First-principles data

When Ba4Au3Ge20 (Pm-3n) is measured, the Debye temperature is 235 K (type-I clathrate, diffraction, single-crystal XRD ADPs). Within revPBE, type-I clathrate Ba4Au3Ge20 is found to have a longitudinal speed of sound of 3.55 km/s, a transverse speed of sound of 1.82 km/s and a Debye temperature of 207 K.
Experimentally, FeSi (P213) has a Debye temperature of 494 K (epsilon, from Mössbauer f-factor, 300-850 K, Mössbauer spectroscopy). Within rVV10, ε-iron monosilicide is found to have a longitudinal speed of sound of 7.98 km/s, a transverse speed of sound of 4.73 km/s and a Debye temperature of 698 K.
In the lab, FeSe2 (Pnnm) shows a Debye temperature of 366 K (calorimetric). Within rVV10, marcasite-type iron diselenide is found to have a longitudinal speed of sound of 5.71 km/s, a transverse speed of sound of 3.51 km/s and a Debye temperature of 443 K.
When Ni2HfSn (Fm-3m) is measured, the Debye temperature is 280 K (calorimetric, low-temperature specific heat). Heusler Ni2HfSn was studied in optB86b-vdW, where its longitudinal speed of sound equals 4.52 km/s, its transverse speed of sound equals 2.11 km/s and its Debye temperature equals 281 K.
Experimentally, S (Fddd) has a Debye temperature of 165 K (for 0 to 10 K). Within rev-vdW-DF2, rhombohedral elemental sulfur [R-3] is found to have a longitudinal speed of sound of 3.34 km/s, a transverse speed of sound of 2.02 km/s and a Debye temperature of 227 K.
Measurements on SnO2 (P42/mnm) find a longitudinal speed of sound of 7.02 km/s (rutile), a transverse speed of sound of 3.81 km/s and a Debye temperature of 570 K. Within DFT (PBE), rutile tin(IV) oxide [P4_2/mnm] is found to have a longitudinal speed of sound of 6.55 km/s, a transverse speed of sound of 3.57 km/s and a Debye temperature of 496 K.
Within PBE+D3, CeNi2Al3 [P6/mmm] is found to have a longitudinal speed of sound of 6.16 km/s, a transverse speed of sound of 3.64 km/s and a Debye temperature of 478 K.
Experimentally, Cr2AlC (P63/mmc) has a longitudinal speed of sound of 7.215 km/s (polycrystal, ultrasonic speeds of sound), a transverse speed of sound of 4.45 km/s (polycrystal, ultrasonic speeds of sound) and a Debye temperature of 644 K (211 MAX phase, from elastic constants). chromium aluminium carbide MAX phase was studied in RPBE, where its longitudinal speed of sound equals 7.97 km/s, its transverse speed of sound equals 4.90 km/s and its Debye temperature equals 715 K.
As measured, Zr2Ni (I4/mcm) has a longitudinal speed of sound of 4.3 km/s (tetragonal CuAl2-type, 300 K, ultrasonic sound velocity), a transverse speed of sound of 1.801 km/s (tetragonal CuAl2-type, 300 K, ultrasonic sound velocity) and a Debye temperature of 198 K (single crystal, from elastic constants, pulse-echo-overlap elastic constants at 4.2 K). C16 Zr2Ni [I4/mcm] was studied in revPBE+D3, where its longitudinal speed of sound equals 4.66 km/s, its transverse speed of sound equals 1.87 km/s and its Debye temperature equals 239 K.
When WC (P-6m2) is measured, the longitudinal speed of sound is 7060 m/s, or 7.06 km/s (ceramic, hot-pressed armor-grade), the transverse speed of sound is 4.18 km/s (ultrasonic) and the Debye temperature is 493 K (hexagonal, calorimetric, computed per mole of metal atoms, not per mole of all atoms, low-temperature specific heat). Within revPBE+D3, δ-tungsten monocarbide is found to have a longitudinal speed of sound of 7.14 km/s, a transverse speed of sound of 4.36 km/s and a Debye temperature of 658 K.
Experimentally, ZnSnAs2 (I-42d) has a transverse speed of sound of 2.49 km/s and a Debye temperature of 271 K (from data near 4 K, thermal conductivity). Within MS2, chalcopyrite zinc tin diarsenide [I-42d] is found to have a longitudinal speed of sound of 4.38 km/s, a transverse speed of sound of 2.47 km/s and a Debye temperature of 277 K.
Experiment gives MnF2 (P42/mnm) a longitudinal speed of sound of 5.738 km/s (rutile, 298 K, isotropic Hill average from single-crystal elastic constants, resonance), a transverse speed of sound of 2.804 km/s (rutile, 298 K, isotropic Hill average from single-crystal elastic constants, resonance) and a Debye temperature of 397.6 K (rutile, 298 K, from elastic constants, from Hill average sound velocities at room temperature, resonance). rutile manganous fluoride was studied in r2SCAN+rVV10, where its longitudinal speed of sound equals 5.76 km/s, its transverse speed of sound equals 2.56 km/s and its Debye temperature equals 353 K.
As measured, MnGa4 (Im-3m) has a Debye temperature of 389 K (cubic PtHg4 type, calorimetric, relaxation calorimetry). MnGa4 [Im-3m] was studied in DFT (r2SCAN), where its longitudinal speed of sound equals 5.23 km/s, its transverse speed of sound equals 3.21 km/s and its Debye temperature equals 407 K.
Measurements on Pd (Fm-3m) find a longitudinal speed of sound of 4540 m/s (fcc, 293 K), a transverse speed of sound of 1900 m/s (fcc) and a Debye temperature of 275 K (from elastic constants, elastic constants extrapolated to 0 K). Within vdW-DF-cx, Pd [Fm-3m] is found to have a longitudinal speed of sound of 4.69 km/s, a transverse speed of sound of 2.08 km/s and a Debye temperature of 282 K.
Measurements on EuO (Fm-3m) find a Debye temperature of 350 K. rock-salt europous oxide was studied in revPBE+D3, where its longitudinal speed of sound equals 4.62 km/s, its transverse speed of sound equals 2.74 km/s and its Debye temperature equals 358 K.
When ZrC (Fm-3m) is measured, the longitudinal speed of sound is 8.24 km/s (298 K) and the Debye temperature is 617 K (NaCl type, 298 K, diffraction, X-ray Debye-Waller factors). rock-salt zirconium(IV) carbide was studied in BLYP, where its longitudinal speed of sound equals 8.03 km/s, its transverse speed of sound equals 4.89 km/s and its Debye temperature equals 675 K.